DFT results

rhombohedral antimony triiodide [R-3], (0001) plane strained biaxially by +1%
functional: PBE+D3(BJ)
lowest optical phonon at the zone centre (negative if imaginary): 35.88 cm⁻¹
mean electronic relative permittivity: 7.484
long-wavelength refractive index (mean over directions): 2.736
lab value: unstrained SbI3 (R-3): electronic permittivity 4.4 (along c), refractive index 2.78 (at 589 nm, 298 K)

zinc-blende gallium phosphide [F-43m], +2% (110) biaxial strain, out-of-plane dimension fixed
functional: PET-OMAD-S (machine-learned potential)
lowest optical phonon at the zone centre (negative if imaginary): 326.2 cm⁻¹

ε-titanium hydride [I4/mmm]
functional: r²SCAN
lowest optical phonon at the zone centre (negative if imaginary): 1086 cm⁻¹

B5P3As2 [R3m], uniaxial [0001] strain of +3%
functional: GGA-PBEsol
lowest optical phonon at the zone centre (negative if imaginary): 104.5 cm⁻¹
mean electronic relative permittivity: 9.665
long-wavelength refractive index (mean over directions): 3.109
birefringence (extraordinary less ordinary index): 0.099

ordered Si0.5Ge0.5 [R-3m], (11-20) plane strained biaxially by -1%
functional: GFN1-xTB (tight binding)
lowest optical phonon at the zone centre (negative if imaginary): 62.27 cm⁻¹

ordered Sc0.5Ga0.5N [R-3m]
functional: PET-MAD-S 1.6+D3(BJ) (machine-learned potential)
lowest optical phonon at the zone centre (negative if imaginary): 149.4 cm⁻¹

MoSi2-type AlAu2
functional: MACE-MPA-0 (machine-learned potential)
lowest optical phonon at the zone centre (negative if imaginary): 84.38 cm⁻¹

A15 V3Si [Pm-3n]
functional: GGA-PBEsol
lowest optical phonon at the zone centre (negative if imaginary): 94.57 cm⁻¹